Simulation summary

(HCl)(PF5)7 (Amm2) by DD-r²SCANH → calculated bandgap energy 11.31 eV
zinc beryllium telluride (ZnBe3Te4) (P3m1) by r²SCAN+rVV10 → net magnetic moment μ 0.00 μ_B/atom
Ta36SnSi17C18 (P-6m2) by GGA-PBEsol → volume per atom 13.6 Å³/atom
RbSiTe2 (Fmm2) by the study of doping limits (r²SCAN, against HSE06's band edges) → p-type dopability limit above the valence band edge 0.58 eV, EC − EF at the n-type doping limit 0.79 eV, lower of the two doping limits, each measured into the gap from its band edge 0.58 eV
Pb3O4 (P-421c) by r²SCAN → volume per atom 19.0 Å³/atom; vs observed: Pb3O4 (Pbam): volume = 18.19 Å³/atom (180 K, diffraction)
Ti2MnCo3 (R-3m) by r²SCAN → ΔHf -0.25 eV per atom
HfZrSi2Se2 (P4mm) by r²SCAN → density 7.18 g/cm³, atomisation energy per atom 5.56 eV per atom, electronic DOS g(EF) 0.081 per eV per atom
Sc5CoGa2 intermetallic (Pbam), (100) surface by r²SCAN → work function Φ 2.99 eV
ilmenite potassium metaantimonate by PBE0 → calculated smallest direct band-gap energy Eg,dir 5.65 eV, density 4.49 g/cm³
Ti5Re3Cd2 intermetallic (P4mm) by r²SCAN+rVV10 → ΔHf -0.30 eV per atom
Ag2Ta4O11 (R-3c), Cd on Ag's site by the study of a defect in HSE06 (on r²SCAN+rVV10's structures) → dopant donor ionisation energy from the conduction-band edge calculated with HSE06 0.40 eV, defect acceptor ionization energy EA − EV calculated with HSE06 3.86 eV, deepest defect transition level measured from the nearer of the VBM and CBM (HSE06) 0.40 eV
B4As4S7 (P-1) by r²SCAN+D4 → density 3.11 g/cm³, formation energy with respect to competing phases 44 meV atom⁻¹
GaSe (P-6m2), start: r²SCAN by G0W0@r²SCAN → smallest direct quasiparticle gap from G0W0 on top of r2SCAN 2.18 eV, r2SCAN-based G0W0 direct–fundamental gap difference 0.00 eV; vs observed: smallest direct gap = 2.03 eV (ε, single crystal, 300 K, from excitonic lineshape fit to absorption edge, E perpendicular to c, optical absorption)
vanadium(II) phosphate (V3(PO4)2) (P4332) by r²SCAN → ΔHf -2.41 eV per atom
GdSiBO5 (P21/c) by r²SCAN → ΔHf -3.20 eV per atom
PaOF3 (R-3c) by r²SCAN+rVV10 → bulk elastic modulus 89 GPa